DFT results

- ZrGa₃ [I4/mmm]: GGA-PBEsol D_calc 7.398 g/cm^3, ⟨dNN⟩ 2.731 angstrom, a-axis length 3.863 angstrom, c-axis lattice parameter 9.039 angstrom, mean bond length between the Zr site and its 12 nearest neighbours 2.892 angstrom [experiment: a = 3.971, c = 8.729 Å (diffraction)]
- Li₂InPb [P6₃/mmc]: WC density of states N(E) averaged over approximately EF ± 0.2 eV 0.431 states/eV per atom
- ScY2InO6 [R3]: LDA V/N 12.7 A^3/atom
- Cs5Cl3Br2 [Immm]: PET-OMat-S (machine-learned potential) V/N 46.8 A^3/atom
- B6AlSb7 [Cm], +1.2% uniaxial strain along [100]: GGA-PBE distance from Sb to its farthest first-shell neighbor 2.611 angstrom, average transverse strain -0.272 %
- TiVWGe₆ [P2]: GGA-PBE V/N 15.4 A^3/atom
- ordered In₀.₅Ga₀.₅S [P6̄m2], ε_biax = +2% in the (0001) plane, all other strains zero: PBE+D3(BJ) ⟨dNN⟩ 2.466 angstrom, d_min(In–first shell) 2.517 angstrom, distance from In to its farthest first-shell neighbor 2.790 angstrom
- Co₂B (dicobalt boride) [I4/mcm]: LDA (remark: doubtful) magnetic moment per atom 0.47 μB/atom [experiment: net moment 0.54 μB/atom (at a low temperature, by magnetometry, on a single crystal)]
- InB6Sb7 [R3m]: PET-OMat-S (machine-learned potential) V/N 20.6 A^3/atom
- GeCrTe₃, isolated sheet: GGA-PBEsol maximum atom-resolved spin moment 2.988 μ_B
- PtCo₂Si₃ [P4/mmm]: PET-OMat-S (machine-learned potential) (remark: without LO-TO splitting) highest optical phonon frequency at Γ 331 cm⁻¹
- NaCuSe [P4/nmm], +1.2% uniaxial strain along [110]: RPBE lowest optical-branch frequency at the BZ center (negative for an imaginary mode) 62.21 cm⁻¹
- SnPbHf2O6 [Amm2]: SevenNet-0 (machine-learned potential) V/N 14.4 A^3/atom
- GaTe (gallium(II) telluride), isolated sheet: revTPSS electron affinity (EA) 3.75 eV
- Si₆Ge₃CSn₂ [P1], ε_biax = +3% in the (010) plane, all other strains zero: r²SCAN theoretical energy band gap 0.00 eV
- Ga₂S₃ (gallium sesquisulfide) [R3̄c]: GGA-PBEsol lowest optical-branch frequency at the BZ center (negative for an imaginary mode) 82.23 cm⁻¹